Simulation summary

- C10H7Br2NO3S (P-1): rVV10 average volume per atom 12.3 Å³ per atom; vs observed: volume 13.14 Å³/atom (293 K, diffraction)
- Al2CuIS3 (Cm), +4.5% [100] uniaxial strain: r²SCAN+D4 calculated Eg 2.01 eV
- CuIr4Ni (P3m1): LDA DOS near EF (about ±0.2 eV) 1.282 states/eV per atom
- CoSiTa (P4/nmm): PET-OMat-S (machine-learned potential) energy relative to the F-43m ordering 482.7 meV/atom